Simulation summary

## ReSn2S2Se4 (P3m1)
rVV10 results
lowest zone-center optical phonon frequency (negative if imaginary): 17.36 cm-1

## ZnPd2Cu (Fm-3m)
r²SCAN results
lowest zone-center optical phonon frequency (negative if imaginary): 158.1 cm-1

## TaAu2Al (P63/mmc)
GGA-PBEsol results
lowest zone-center optical phonon frequency (negative if imaginary): 52.44 cm-1

## PdPt5 (C2/m)
r²SCAN results
lowest zone-center optical phonon frequency (negative if imaginary): 63.39 cm-1

## orthorhombic SnS (Pnma), ε_[001] = -1%, uniaxial
r²SCAN results
lowest zone-center optical phonon frequency (negative if imaginary): 37.85 cm-1
mean κ_lat (T = 300 K): 2.629 W/m·K
average lattice thermal conductivity of the isotopically pure crystal at 300 K: 2.697 W/m·K
observed: unstrained SnS (Pnma): thermal conductivity 1.918 W/(m K) (polycrystal, 99% dense, 323 K, total conductivity from thermal diffusivity)

## InSn7 (I-42m)
PET-OMAD-S (machine-learned potential) results
lowest zone-center optical phonon frequency (negative if imaginary): 30.69 cm-1

## ScLu3Zr2 (P-62m)
r²SCAN results
lowest zone-center optical phonon frequency (negative if imaginary): 77.81 cm-1

## Cu2Al2SeS3 (C2), ε_[010] = +1%, uniaxial
r²SCAN results
lowest zone-center optical phonon frequency (negative if imaginary): 75.55 cm-1

## GaMoO4F (P4/nmm)
HSE results
lowest zone-center optical phonon frequency (negative if imaginary): -46.84 cm-1

## NaGaAs (C2/m), -3% equibiaxial strain in (001)
PET-OMat-S (machine-learned potential) results
lowest zone-center optical phonon frequency (negative if imaginary): 74.78 cm-1

## SrAg2SiS3Se (P1), on the lattice of BaAg2SiS3Se
GGA-PBEsol results
lowest zone-center optical phonon frequency (negative if imaginary): 34.63 cm-1

## SrMg2Sn2 (I4/mmm)
PET-OMAD-S (machine-learned potential) results
lowest zone-center optical phonon frequency (negative if imaginary): 51.06 cm-1

## GdScO2 (R-3m), under 12 GPa pressure
MACE-MPA-0 (machine-learned potential) results
lowest zone-center optical phonon frequency (negative if imaginary): 118.5 cm-1

## chalcopyrite CdSiP2
GGA-PBEsol results
lowest zone-center optical phonon frequency (negative if imaginary): 63.92 cm-1
mean κ_lat (T = 300 K): 12.06 W/m·K
phonon thermal conductivity κ_ph in the plane normal to c at 300 K: 12.45 W/m·K
c-axis κ_lat at 300 K: 11.28 W/m·K
average lattice thermal conductivity of the isotopically pure crystal at 300 K: 12.42 W/m·K
observed: thermal conductivity 13.6 W/(m K) (295 K), thermal conductivity 13.6 W/(m K) (chalcopyrite, single crystal)

## InGa4AlSb6 (P3m1), ε_[11-20] = -1.5%, uniaxial
GGA-PBEsol results
lowest zone-center optical phonon frequency (negative if imaginary): 26.04 cm-1

## C15 NbCo2 (Fd-3m)
HSE12 results
lowest zone-center optical phonon frequency (negative if imaginary): -54.49 cm-1

## CuScCl4 (I-4)
r²SCAN results
lowest zone-center optical phonon frequency (negative if imaginary): 59.85 cm-1
mean clamped-ion dielectric constant: 3.411
n_∞ (orientational average): 1.847
extraordinary minus ordinary refractive index: 0.117

## HfPtSSe3 (P3m1)
rVV10 results
lowest zone-center optical phonon frequency (negative if imaginary): 23.26 cm-1

## Mg2HfTiO6 (R3)
r²SCAN results
lowest zone-center optical phonon frequency (negative if imaginary): 192.7 cm-1
mean clamped-ion dielectric constant: 4.333
n_∞ (orientational average): 2.082
extraordinary minus ordinary refractive index: -0.050

## Cd3Zn2S5 (R3m)
GGA-PBEsol results
lowest zone-center optical phonon frequency (negative if imaginary): 31.17 cm-1
mean κ_lat (T = 300 K): 6.987 W/m·K
phonon thermal conductivity κ_ph in the plane normal to c at 300 K: 7.647 W/m·K
average lattice thermal conductivity of the isotopically pure crystal at 300 K: 7.200 W/m·K

## Ru2PtAl3 (Cmmm)
HSE03 results
lowest zone-center optical phonon frequency (negative if imaginary): 112.1 cm-1

## Pt5Tl (Cmmm)
r²SCAN results
lowest zone-center optical phonon frequency (negative if imaginary): 69.71 cm-1

## LaZnGa2 (R-3m)
r²SCAN results
lowest zone-center optical phonon frequency (negative if imaginary): 79.35 cm-1
300 K lattice-scattering resistivity in the basal plane: 25.30 uOhm cm
phonon-induced electrical resistivity in the c direction at 300 K: 33.32 uOhm cm
electron-phonon coupling parameter: 0.403
mean free path of electrons at 300 K: 7.855 nm

## NbRuIrCo (Pmmm)
GGA-PBEsol results
lowest zone-center optical phonon frequency (negative if imaginary): 145.8 cm-1